DFT results

- ThCr2Si2-type BaRu2As2 (space group I4/mmm, no. 139), (101) facet, t_film = 7.8 Å: r2SCAN+rVV10 calculated bandgap 0.00 eV [experimental value: bulk BaRu2As2 (I4/mmm): band gap 0 eV (a metal, no gap)]
- Sc5PSe4 (space group I4/m, no. 87), (100) facet, t_film = 12.8 Å: HSE03 DOS near EF (about ±0.2 eV) 0.474 states/eV per atom